{"compound": "Al₃BiInP₃", "space_group": "P3m1", "system": "at 1.5 gigapascals", "method": "LDA", "average volume per atom [Å³/atom]": 23.1}
{"compound": "Al₃CaOs₂", "space_group": "P4/mmm", "method": "r²SCAN", "calculated density [g/cm³]": 8.386, "mean NN distance [Å]": 2.656, "lattice constant a [Å]": 3.093, "c-axis length [Å]": 10.38, "avg. NN distance at the Os site (8 neighbors) [Å]": 2.599}
{"compound": "Cu₃PTe₄", "space_group": "P4̄3m", "method": "GGA-PBEsol", "Hill-averaged Poisson ratio": 0.366, "longitudinal wave velocity of the polycrystalline aggregate [km s⁻¹]": 3.802, "vt (polycrystal) [km s⁻¹]": 1.750, "θD^el [K]": 200.5}
{"compound": "AgCuAl2Se4", "space_group": "I-42m", "method": "LDA", "formation energy from the elements [eV per atom]": -0.59}
{"compound": "BaCu2Sn", "space_group": "R-3m", "system": "on the lattice of BaAu2Sn", "method": "r²SCAN", "mean NN distance [Å]": 2.860, "avg. NN distance at the Cu site (10 neighbors) [Å]": 3.111}
{"compound": "GaTeY₂", "space_group": "R3̄m", "method": "GGA-PBEsol", "B0 [GPa]": 65}
{"compound": "Hf2GaO", "space_group": "Cm", "method": "MACE-MPA-0 (machine-learned potential)", "remark": "doubtful: it relaxed to a cell whose proportions differ from the given one's by over 8%", "average volume per atom [Å³/atom]": 15.8}
{"compound": "AuSr₄Zn", "space_group": "P4/mmm", "method": "LAK", "density of states N(E) averaged over approximately EF ± 0.2 eV [states/eV per atom]": 1.321}
{"compound": "Ni₃Pd₃Ti₂", "space_group": "C222", "method": "HISS", "calculated band-gap energy [eV]": 0.00}
{"compound": "C40 NbSi₂", "experiment": "band gap = 0 eV (a metal, no gap)", "method": "HISS+SOC", "calculated band-gap energy [eV]": 0.00}
{"compound": "Zn3Sn2SiP6", "space_group": "C2", "method": "HSE", "me* [m0]": 0.19}
{"compound": "HfAlC2", "space_group": "P4/mmm", "system": "+2.4% uniaxial strain along [001]", "method": "vdW-DF-cx", "average volume per atom [Å³/atom]": 11.5}
{"compound": "RhV₂W", "space_group": "P4/mmm", "method": "BLYP", "formation energy from the elements [eV per atom]": -0.23}
{"compound": "Cu₄MgTa", "space_group": "F4̄3m", "method": "vdW-DF-C09", "remark": "doubtful: it includes the strain energy of another functional's geometry", "formation energy from the elements [eV per atom]": 0.09}
{"compound": "O₉Sn₂Sr₃Ti", "space_group": "P3̄m1", "method": "HSE", "calculated band-gap energy [eV]": 4.79}
{"compound": "Cu₂GaGeLa₂", "space_group": "P6̄m2", "method": "HSEsol", "density of states N(E) averaged over approximately EF ± 0.2 eV [states/eV per atom]": 0.460}
{"compound": "ordered In₀.₄Ga₀.₆P₀.₆Sb₀.₄", "space_group": "R3m", "method": "r²SCAN", "average volume per atom [Å³/atom]": 25.8}
{"compound": "Au₃PdTa₂", "space_group": "P4mm", "method": "AM05", "average volume per atom [Å³/atom]": 16.5}
{"compound": "θ-Al₂O₃", "space_group": "C2/m", "system": "uniaxial strain ε = -1.5% along [010]", "experiment": "unstrained Al2O3 (α, R-3c): band gap = 8.7 eV (single crystal)", "method": "M05-2X", "calculated minimum direct energy gap [eV]": 10.66}
{"compound": "Co₂NbZn", "space_group": "Fm3̄m", "method": "PET-OMat-S (machine-learned potential)", "min. optical phonon freq. at Γ (imag. as negative) [cm^-1]": 198.6}
{"compound": "Br₆Cu₂Te", "space_group": "R3̄", "system": "+2.4% strain along the [11̄00] axis, no transverse cell relaxation", "method": "rVV10", "remark": "without LO-TO splitting", "highest Γ-point phonon frequency [cm^-1]": 193}
{"compound": "LaNaO₄Sn", "space_group": "P4/nmm", "method": "GW (G0W0 from r2SCAN)", "calculated minimum direct energy gap [eV]": 4.394}
{"compound": "CaO₆Ta₂", "space_group": "P3̄1m", "method": "r²SCAN", "remark": "without LO-TO splitting", "highest Γ-point phonon frequency [cm^-1]": 761}
{"compound": "CuSn₃Sr", "space_group": "I4mm", "method": "MACE-MPA-0 (machine-learned potential)", "formation energy from the elements [eV per atom]": -0.34}